First-principles data

Q: What does DFT (r2SCAN) give for tetragonal spinel FeCr2O4 (remark: the magnetic order is undecided)?
A: The magnetization is 0.16 T.
When FeCr2O4 (spinel, Fd-3m) is measured, the saturation moment per atom is 0.12 μB.

Task: estimate the DFT (r2SCAN) result for tetragonal FeAl in P4/mmm.
Answer: magnetization 0.00 T, Fermi-level spin polarization magnitude 0.00 % and FM stabilisation energy against the most favourable competing order -179.5 meV per magnetic atom

Q: What does optB86b-vdW give for tetragonal NbI2 in I-4m2?
A: The magnetization is 0.00 T and the Fermi-level spin polarization magnitude is 0.00 %.

Q: What does DFT (r2SCAN) give for orthorhombic HfFeAl in Cmcm?
A: The magnetization is 0.00 T, the Fermi-level spin polarization magnitude is 0.00 % and the FM stabilisation energy against the most favourable competing order is -12 meV per magnetic atom.

Task: estimate the r2SCAN+U result for orthorhombic CuTa12Mo11O48 in Fmmm (remark: the magnetic order is undecided).
Answer: magnetization 0.04 T

Task: estimate the DFT (r2SCAN) result for orthorhombic Fe23B6 in Cmmm.
Answer: magnetization 2.23 T, Fermi-level spin polarization magnitude 25 % and FM stabilisation energy against the most favourable competing order 55 meV per magnetic atom
Experimentally, Fe23B6 (Fm-3m) has a saturation magnetisation of 1.696 T.

Q: What does r2SCAN+rVV10 give for rhombohedral TlNb3O6 in R-3?
A: The magnetization is 0.00 T.

Task: estimate the DFT (r2SCAN) result for Co2IrPd6Pt in P4/mmm.
Answer: magnetization 0.63 T, Fermi-level spin polarization magnitude 59 % and FM stabilisation energy against the most favourable competing order 19 meV per magnetic atom

Q: What does DFT (r2SCAN) give for tetragonal Fe2MnAl in I4/mmm?
A: The magnetization is 0.00 T and the Fermi-level spin polarization magnitude is 0.00 %.
Measurements on Fe2MnAl (Fm-3m) find a saturation moment per atom of 0.3425 μB (2 K, spontaneous magnetization).

Task: estimate the r2SCAN+U result for GdCuO3 in R-3c.
Answer: magnetization 0.00 T and FM stabilisation energy against the most favourable competing order -114 meV per magnetic atom